With LDA, we obtain for AgAl₅MoW (space group P4/mmm) (+2.4% biaxial strain in the (100) plane) a volume of 15 Å³ per atom. Calculations on ordered AlP₀.₅As₀.₅ (space group Cm) (at 6 GPa) with PBEsol yield a volume of 20 Å³ per atom. With LDA, we obtain for In2PAs (space group Cm) (+2% uniaxial strain along [100]) a volume of 26 Å³ per atom. Calculations on α-ClCs (at 2 GPa) with LDA yield a volume of 29 Å³ per atom. Experimentally, ClCs (Pm-3m) at ambient pressure has a volume of 34.84 Å³/atom (diffraction). With PBEsol, we obtain for MgCu2 (space group P6/mmm) a volume of 14 Å³ per atom. As measured, MgCu2 (Fd-3m) has a volume of 14.42 Å³/atom (diffraction). Calculations on NbScSn₄ (space group I422) (+1.5% biaxial strain in the (110) plane) with MACE-MPA-0 (machine-learned potential) yield a volume of 24 Å³ per atom. Calculations on C₂RuTa (space group P4/mmm) with SCAN yield a volume of 11 Å³ per atom. Calculations on GeBr4 (space group P-43m) with SevenNet-0+D3(BJ) (machine-learned potential) yield a volume of 37 Å³ per atom. Experimentally, GeBr4 (P21/c) has a volume of 34.68 Å³/atom (93 K, diffraction).